Computed values

We ran PBE+D4 on Ag2NaPS4 (P-42_1m, tetragonal) and found that its average volume per atom is 22 Å3/atom.
We ran SevenNet-l3i5 (machine-learned potential) on InCu2ScO4 (C2/m, monoclinic) and found that its average volume per atom is 14 Å3/atom.
When AgCd2GaS4 (Pmn21) is calculated with SCAN (remark: doubtful: the cell isn't fully relaxed), the average volume per atom is 23 Å3/atom. Experimentally, it has a volume of 23.30 Å³/atom (293 K, diffraction).
When IrCo5 (C2/m) is calculated with SevenNet-0 (machine-learned potential), the average volume per atom is 11 Å3/atom.
We ran SevenNet-l3i5 (machine-learned potential) on TiPbSr2O6 (P4/mmm, tetragonal) and found that its average volume per atom is 14 Å3/atom.
We ran DFT (PBEsol) on Mn3BN3 (P4/mmm, tetragonal) and found that its average volume per atom is 8 Å3/atom.
When NbW2Mo3 (C2/m) (+0.8% biaxial strain in the (001) plane) is calculated with DFT-LDA, the average volume per atom is 16 Å3/atom.
When SnPb5Se6 (P2/m, monoclinic) (+1.6% biaxial strain in the (010) plane) is calculated with r2SCAN meta-GGA, the average volume per atom is 30 Å3/atom.